{"formula": "LaAuIn5", "sg": "P4/mmm", "xc": "HSE06", "remark": "without LO-TO splitting", "maximum zone-center phonon frequency (no LO-TO splitting) [cm⁻¹]": 149}
{"formula": "C26H16Te2", "sg": "P2/c, #13", "xc": "r²SCAN+D4", "cell volume per atom [A^3/atom]": 12}
{"formula": "Mo3S2Te4", "sg": "P3m1, #156", "case": "on the lattice of Sn3S2Te4", "xc": "LDA", "magnetic moment per atom [μ_B/atom]": 0.4}
{"formula": "YLuO4", "sg": "Cm, #8", "xc": "PBEsol", "cell volume per atom [A^3/atom]": 12}
{"formula": "Ti3Co2Cu", "sg": "P4/mmm", "xc": "PBEsol", "DOS near EF (about ±0.2 eV) [states/eV per atom]": 1.175}
{"formula": "AlScMgTe4", "sg": "I-4, #82", "xc": "PET-OMAD-S (machine-learned potential)", "cell volume per atom [A^3/atom]": 33}
{"formula": "BiIn2Cu2Co2Sb", "sg": "P1, #1", "case": "P1 order with 67% unlike pairs", "xc": "HSE06", "theoretical band gap Eg [eV]": 0.0}
{"formula": "HgPb5S6", "sg": "C2/m, #12", "xc": "HSE06", "effective mass of electrons [m₀]": 0.22}
{"formula": "SnK2As2", "sg": "Ibam, #72", "xc": "r2SCAN", "Debye temperature from elastic wave velocities [K]": 160.1}
{"formula": "AlFeNbMg", "sg": "F-43m, #216", "xc": "r2SCAN", "Voigt-Reuss-Hill Poisson ratio ν_VRH": 0.304, "longitudinal wave velocity of the polycrystalline aggregate [km/s]": 6.462, "transverse acoustic velocity vT in polycrystalline form [km/s]": 3.427, "Debye temperature from elastic wave velocities [K]": 468.9}
{"formula": "BiSr2TlO5", "sg": "Immm, #71", "xc": "LMBJ", "mh* (harmonic average over directions) [m₀]": 1.345}
{"formula": "Bi2Fr9Sb", "sg": "Immm, #71", "case": "-1.5% biaxial strain in the (010) plane", "xc": "HSE06", "a [Å]": 6.663, "lattice parameter b [Å]": 9.819, "lattice constant c [Å]": 20.00, "density [g cm⁻³]": 6.464, "nearest-neighbor distance averaged over all atoms [Å]": 4.104, "smallest first-neighbour distance of francium [Å]": 4.075}
{"formula": "VBaNaF6", "sg": "P312, #149", "case": "+1% biaxial strain in the (0001) plane, other dimensions held", "xc": "sX-LDA", "max. atomic spin moment ms [μ_B]": 1.925}
{"formula": "beta-PbO", "sg": "Pbcm", "case": "at 0.5 GPa", "xc": "HSE06+D3", "a [Å]": 5.947, "lattice parameter b [Å]": 5.590, "lattice constant c [Å]": 4.696, "density [g cm⁻³]": 9.496, "nearest-neighbor distance averaged over all atoms [Å]": 2.219, "smallest first-neighbour distance of lead [Å]": 2.219, "expt.": "PbO (Pbcm): a = 5.876, b = 5.476, c = 4.743 Å (diffraction, on the paper's own axes); PbO (β, orthorhombic (massicot), Pbcm) at ambient pressure: density = 9.6 g/cm³"}
{"formula": "C12H12CrO6", "sg": "R3, #146", "xc": "r²SCAN+D3(BJ)", "lowest zone-centre optic mode frequency (negative when imaginary) [cm⁻¹]": 67.60}
{"formula": "ordered Sn0.5Si0.5O2", "sg": "Cc, #9", "xc": "AM05", "theoretical lowest direct band-gap energy E_dir [eV]": 3.270}
{"formula": "Ir2MoTiY", "sg": "I-4m2, #119", "xc": "HSE03", "remark": "without LO-TO splitting", "maximum zone-center phonon frequency (no LO-TO splitting) [cm⁻¹]": 296}
{"formula": "Au2BeF4", "sg": "I-42m, #121", "xc": "PET-MAD-S 1.6 (machine-learned potential)", "lowest zone-centre optic mode frequency (negative when imaginary) [cm⁻¹]": -63.33}
{"formula": "Ir5WTi3Ta3", "sg": "Cmm2, #35", "case": "at 5 GPa", "xc": "PBEsol", "DOS near EF (about ±0.4 eV) [states/eV per atom]": 0.650}
{"formula": "SnInCa", "sg": "P6_3/mmc, #194", "case": "at 0.5 GPa", "xc": "HISS", "remark": "doubtful", "DOS near EF (about ±0.2 eV) [states/eV per atom]": 0.253}
{"formula": "RhIrW6", "sg": "Pm-3, #200", "xc": "r2SCAN", "DOS near EF (about ±0.2 eV) [states/eV per atom]": 0.946}
{"formula": "Pb2FeMn", "sg": "P4/mmm, #123", "xc": "PET-OMat-S (machine-learned potential)", "remark": "doubtful: it relaxed to a cell whose proportions differ from the given one's by over 8%; without LO-TO splitting", "maximum zone-center phonon frequency (no LO-TO splitting) [cm⁻¹]": 158}
{"formula": "CrLaH6", "sg": "R-3m, #166", "xc": "optB86b-vdW", "remark": "not the ground state", "theoretical band gap Eg [eV]": 0.7}
{"formula": "Mn2B", "sg": "I4/mcm", "xc": "vdW-DF2", "cell volume per atom [A^3/atom]": 9, "expt.": "volume = 9.29 Å³/atom (diffraction)"}